Computed values

1. WPdSi (Pnma, #62), using the TiPdSi cell parameters: GGA-PBEsol mean nearest-neighbour distance 2.422 Å, mean W-site bond distance (CN = 15) 2.928 Å
2. Li2SiSeO6 (R3, #146), using the Li2SiTeO6 cell parameters: HSE calculated band gap 4.68 eV
3. Rb2SrSn2Se4 (C2/m), on the lattice of Rb2SrSn2S4: GGA-PBEsol electron effective mass m* 0.26 m_e
4. Hf4AuGeC2 (P-6m2, #187): GGA-PBEsol (remark: without LO-TO splitting) maximum zone-center phonon frequency (no LO-TO splitting) 581 1/cm
5. Zr4Ta4SiGe3 (Pm): r²SCAN mean Ta-site bond distance (CN = 6) 2.716 Å
6. MgCdCu2O4 (Cmmm, #65): r²SCAN N(E) within ~0.2 eV of E_F 0.392 states/eV per atom
7. C6H14Cl4CoSb2 (P21/c): r2SCAN+D3(BJ) volume per atom 12.8 Å3/atom
8. anatase TiO2 (I41/amd), -1.5% uniaxial strain along [100], other dimensions held: HSE calculated band gap 3.78 eV; vs observed: unstrained TiO2 (anatase, I41/amd): band gap 3.2 eV
9. LuCr2AlO6 (R3): PBEsol+DMFT calculated band gap 2.79 eV
10. K2BaCd2Se4 (C2/m, #12): PET-OMat-S (machine-learned potential) wavenumber of the lowest-lying optical phonon at the Brillouin zone centre (negative if imaginary) 36.01 1/cm
11. TaRh2 (I41/amd, #141): GGA-PBEsol formation enthalpy -0.60 eV/atom
12. VWSiC3 (P3m1): PET-MAD-S 1.6 (machine-learned potential) volume per atom 11.4 Å3/atom
13. HfO3 (Cmcm, #63): MS0 energy at which optical absorption first reaches 10 per micrometre 6.506 eV, R at 589 nm 11.51 %, index of refraction n for 589 nm light 2.027, imaginary part of the refractive index at 589 nm 0.000, index of refraction n for 193 nm light 2.647, imaginary part of the refractive index at 193 nm 0.131
14. Ga3PAs2 (I-4m2, #119): GGA-PBEsol calculated E_g^dir 0.835 eV
15. V2MoSe6 (P-6m2, #187), [11-20] axis strained uniaxially by -1%: PBEsol+DMFT calculated band gap 0.00 eV
16. KRuO3 (R-3, #148), (0001) in-plane biaxial strain of +4.5%: MACE-MPA-0 (machine-learned potential) volume per atom 16.0 Å3/atom
17. PtPdSi2 (P21/m, #11), (010) in-plane biaxial strain of +2.4%: AM05 calculated band gap 0.00 eV
18. Ti3Ru2Cu (P4/mmm, #123), [001] axis strained uniaxially by +2.4%: SG4 N(E) within ~0.2 eV of E_F 0.692 states/eV per atom, E_strain 3.963 meV/atom, uniaxial tensile stress (negative in compression) 3.996 GPa
19. RhAg3Cu4 (P2/m), +2.4% biaxial strain in the (001) plane: PET-OMAD-S (machine-learned potential) volume per atom 14.1 Å3/atom
20. CoAl2SO8 (Cmmm, #65): HSE maximum local spin moment 0.893 Bohr magnetons
21. MnFe6 (C2/m, #12): MEAM (force field) (remark: not the ground state) volume per atom 11.9 Å3/atom
22. Co3AsO8 (R-3m, #166), pressurized to 20 GPa: r²SCAN near-E_F spin polarization -92.26 %, maximum local spin moment 0.527 Bohr magnetons
23. SnMgS2 (I-42d, #122): PET-MAD-S 1.6 (machine-learned potential) (remark: without LO-TO splitting) maximum zone-center phonon frequency (no LO-TO splitting) 334 1/cm
24. Cr3Co (Pm-3n, #223): MEAM (force field) volume per atom 12.2 Å3/atom
25. Ba5As3 (P63/mcm), +4.5% biaxial strain in the (0001) plane, other dimensions held: r²SCAN N(E) within ~0.4 eV of E_F 0.392 states/eV per atom, average in-plane normal stress (+ tensile, − compressive) 3.412 GPa
26. C10H24P2O4 (C2/m, #12), pressurized to 2 GPa: rev-vdW-DF2 (remark: doubtful) electron effective mass m* 2.71 m_e
27. B4N2PSb (Cm, #8), (100) in-plane biaxial strain of -3%: r2SCAN-L N(E) within ~0.2 eV of E_F 0.100 states/eV per atom
28. BaSbAsO6 (P312, #149): evGW0@r2SCAN calculated E_g^dir 6.035 eV
29. C26H18Se2 (P-1, #2): r2SCAN+D3(BJ) (remark: doubtful: the cell isn't fully relaxed) reciprocal of the direction-averaged inverse hole effective mass 3.913 m_e
30. NbMoF6 (R-3, #148), using the VMoF6 cell parameters: r²SCAN magnetic moment 0.12 μB per atom
31. Ti9O17 (P-1, #2), (010) in-plane biaxial strain of -1%: WC N(E) within ~0.4 eV of E_F 0.491 states/eV per atom
32. TaV2Si6 (C222, #21): MACE-MPA-0 (machine-learned potential) Hill shear modulus 149.4 GPa, isotropic Young's modulus in the Voigt–Reuss–Hill (VRH) scheme 363.4 GPa, ν_H 0.217, longitudinal sound velocity v_l (polycrystalline) 8.131 km s⁻¹, transverse wave speed c_T in a polycrystalline solid 4.890 km s⁻¹, Θ_D (elastic) 679.1 K